Relaxed structures from a DFT study of cubic ZnS (F-43m) with In on 6.25% of the Zn sites (1.6×10²¹ cm⁻³); periodic array of neutral dopants, at the undoped r2SCAN lattice

They can include metastable forms, forms that only their symmetry keeps from distorting, and reference structures, such as a clean host or a free molecule. Many lattices were held, and may come from another functional.

A doped cell (InZn15S16, net moment 0.9 μB), relaxed in r2SCAN on the undoped crystal's lattice:
{"group": "I-43m", "cell": {"a": 10.78}, "sites": [["In", "2a", 0, 0, 0], ["S", "8c", 0.1392, 0.1392, 0.1392], ["S", "24g", 0.1229, 0.1229, 0.6259], ["Zn", "6b", 0, 0, 0.5], ["Zn", "24g", 0.0006, 0.2542, 0.7458]]}
